Formula	Space group	System	observed	Theory	Remark	Result
hexagonal RbCl	P6_3/mmc, No. 194	-	RbCl (rocksalt, Fm-3m): band gap 8.2 eV (80 K, direct, Γ15(3/2)-Γ1 interband threshold, optical absorption)	LDA	-	computed smallest direct gap 4.449 eV
orthorhombic Zn2CdMgO4	Amm2, No. 38	-	-	r²SCAN	doubtful: two programs disagree under PBEsol	mean lattice thermal conductivity at 300 K 8.901 W/(m K); mean lattice thermal conductivity at 300 K with a single isotope of each element 9.206 W/(m K)
orthorhombic SnTaV2	Cmcm, No. 63	(001)-plane biaxial strain: -0.75%	-	PET-OMat-S (machine-learned potential)	-	volume 16.4 Å³/atom
Zn4STe3	Amm2	-	-	r²SCAN	-	computed smallest direct gap 0.964 eV
stishovite (SiO2)	-	-3% uniaxial deformation along [100]	-	GGA-PBEsol	-	energy relative to the unstrained cell 7.267 meV/atom; uniaxial stress, positive in tension -9.912 GPa
rhombohedral MgBaTe2	R-3m, No. 166	-	-	GGA-PBEsol	-	volume 33.1 Å³/atom
rhombohedral BiSr2SbO6	R-3, No. 148	-	-	DD-RSH-CAM	-	computed band gap 4.12 eV
Na2ZnGeCl6	R3	-	-	HSE06	-	energy of formation -1.37 eV/atom
rhombohedral CuCs5Sb2	R-3m, No. 166	-	-	HSE06	-	hole mass (harmonic mean over directions) 0.887 m_e
tetragonal Nb2Se	P4/nmm, No. 129	-	-	r²SCAN+D3(BJ)	-	density of states within about 0.4 eV of the Fermi level 0.540 states/eV per atom
hexagonal SrBa7O8	P-6m2, No. 187	-	-	rigid-ion Morse (force field)	-	shear modulus (Hill average) 27.33 GPa; Young's modulus (Hill average) 70.75 GPa; highest zone-centre vibration of the computed cell 473.5 cm⁻¹; energy of mixing from BaO and SrO in the P63/mmc structure 8.452 meV/atom; Poisson's ratio (Hill average) 0.294; longitudinal speed of sound in a polycrystal 3.960 km/s
hexagonal ScCsS2	P6_3/mmc, No. 194	-	-	TM	-	mean electron mass 0.53 m_e
tetragonal SnMn2	P4/nmm, No. 129	-	SnMn2 (P63/mmc): saturation moment per atom 0.9 μB	PBEsol+SOC	doubtful	net moment 0.52 μB/atom
orthorhombic GeSi2	Imma, No. 74	-1% uniaxial deformation along [010]	-	r²SCAN0	-	computed smallest direct gap 2.357 eV
tetragonal Al2CdZn2	I4/mmm, No. 139	-	-	GGA-PBEsol	doubtful	Drude plasma energy (along c) 6.526 eV
trigonal LaMg2As2	P-3m1, No. 164	-	-	WC	-	density of states within about 0.2 eV of the Fermi level 0.382 states/eV per atom
Cd2Mg2SeTe3	R3m	-	-	GGA-PBEsol	-	mean electron mass 0.12 m_e
monoclinic In2Ca2SrAs4	C2/m, No. 12	-	-	r²SCAN+D3(BJ)	-	hole mass (harmonic mean over directions) 0.402 m_e; energy of mixing from Sr3In2As4 and Ca3In2As4 in the C2/m structure 7.839 meV/atom
rhombohedral In2S3	R-3c, No. 167	(10-10)-plane biaxial strain: +1%	-	WC	-	lowest optical phonon at the zone centre (negative if imaginary) 57.18 cm⁻¹
K2AgCuTe2	P-6m2	-	-	GW (G0W0 from HSE06)	-	computed smallest direct gap 1.663 eV
orthorhombic In4AsSb3	Amm2, No. 38	-	-	optB86b-vdW	-	volume 33.9 Å³/atom
HgZn3STe3	R3m	-	-	r²SCAN	-	lowest optical phonon at the zone centre (negative if imaginary) 21.33 cm⁻¹
rhombohedral Al4InP4Sb	R3m, No. 160	-	-	HSE06	-	computed smallest direct gap 1.416 eV
cubic Sn7C	P-43m, No. 215	-	-	optB88-vdW	-	density of states within about 0.2 eV of the Fermi level 0.392 states/eV per atom
hexagonal Ta4SiC2Sb	P-6m2, No. 187	-	-	HSE06	doubtful: it includes the strain energy of another functional's geometry	energy of formation -0.52 eV/atom
orthorhombic Mg2SiO4	Cmc2_1, No. 36	(001)-plane biaxial strain: -1.2%	unstrained Mg2SiO4 (Pnma): volume 10.37 Å³/atom (diffraction)	rigid-ion Morse (force field)	-	volume 9.0 Å³/atom
trigonal Al8Sr3Ba	P3m1, No. 156	-	-	r²SCAN	-	phonon-limited resistivity at 300 K 33.2 μΩ cm
trigonal WPtSrO6	P312, No. 149	-	-	LDA	-	volume 13.6 Å³/atom
cubic GaIr2Sc	Fm-3m, No. 225	(110)-plane biaxial strain: +1%	-	r²SCAN	-	density 13.65 g/cm³; mean distance to the nearest neighbour 2.684 Å; shortest distance from Ir to its first shell of neighbours 2.683 Å; longest distance from Ir to its first shell of neighbours 2.721 Å; strain normal to the (110) plane -0.781 %
tetragonal RuIrCaSi2	I-4m2, No. 119	-	-	PET-OMAD-S (machine-learned potential)	-	lowest optical phonon at the zone centre (negative if imaginary) 159.8 cm⁻¹
rhombohedral Pb5SeTe4	R-3m, No. 166	-	-	SevenNet-0 (machine-learned potential)	without LO-TO splitting	top optical phonon 125 cm-1
trigonal Ga3AlN2As2	P3m1, No. 156	at a pressure of 4 GPa	-	mTASK	-	density of states within about 0.2 eV of the Fermi level 0.054 states/eV per atom